At the HSE06 level, NbRhPt3 in Cmcm shows a computed band gap Eg of 0.00 eV.
At the HISS level, Tl₂RuCl₂Br₄ in C2/m shows a computed band gap Eg of 1.82 eV.
In the lab, bulk TaSe2 (P63/mmc) shows a band gap of 0 eV (a metal, no gap). At the rev-vdW-DF2 level, a sheet of TaSe2 in Cmce (1 layer) shows a computed band gap Eg of 0.00 eV.
In the lab, In2S3 (I41/amd) shows a band gap of 2.1 eV. At the TASK level, In2S3 in P21/m shows a computed band gap Eg of 2.47 eV.
At the HSE06 level, the (110) surface plane of Au₃Ag₂ in P4/m (4.5 Å film) shows a computed band gap Eg of 0.00 eV.
At the LDA level, the (100) surface plane of CaPdBN in P4/nmm (9.3 Å film) (remark: doubtful: the gap is so narrow that the bands may be crossed or inverted) shows a computed band gap Eg of 0.04 eV.
According to HSE06, the (010) surface plane of Be₂Zn₃SSe₄ in Cm (5.7 Å film) has a computed band gap Eg of 3.00 eV.
According to HSE06, BaIrO₅ in P1̄ has a computed band gap Eg of 0.00 eV.